{"formula": "pyroxene-type GaBiO3", "case": "+1.2% axial strain in the [001] direction", "xc": "PET-OMAD-S (machine-learned potential)", "volume [A^3/atom]": 13.9}
{"formula": "K2H2Te", "sg": "C2/c", "xc": "r²SCAN+SOC", "volume [A^3/atom]": 27.5}
{"formula": "AlCdSbSe", "sg": "R3m", "xc": "DFT-PBEsol", "volume [A^3/atom]": 28.5}
{"formula": "In7As2Sb5", "sg": "R3m", "case": "+1.5% axial strain in the [11-20] direction", "xc": "DFT-PBEsol", "volume [A^3/atom]": 32.9}
{"formula": "Rb2CsAt3", "sg": "P-3m1", "xc": "optB88-vdW", "volume [A^3/atom]": 55.9}
{"formula": "WMoNb", "sg": "Imma", "xc": "DFT-HSE06", "volume [A^3/atom]": 17.1}
{"formula": "LiGaS2", "sg": "I-42d", "xc": "DFT (LDA)", "volume [A^3/atom]": 19.3, "experiment": "LiGaS2 (Pna21): volume 20.01 Å³/atom (diffraction)"}
{"formula": "CaCs2H2F2", "sg": "I4/mmm", "case": "P = 4 GPa", "xc": "BEEF-vdW", "volume [A^3/atom]": 21.1}
{"formula": "FeB-type hafnium monosilicide", "case": "P = 2.5 GPa", "xc": "DFT-PBEsol", "volume [A^3/atom]": 16.4, "experiment": "HfSi (Pnma) at ambient pressure: volume 16.97 Å³/atom (diffraction)"}
{"formula": "ordered Ta1.5Nb1.5Ru", "sg": "I4mm", "xc": "mBEEF", "volume [A^3/atom]": 16.4}
{"formula": "Bi4O2S2TeSe", "sg": "Cm", "xc": "rVV10", "volume [A^3/atom]": 26.1}
{"formula": "Ir3CoGe4", "sg": "Pm", "xc": "DFT-PBEsol", "volume [A^3/atom]": 14.8}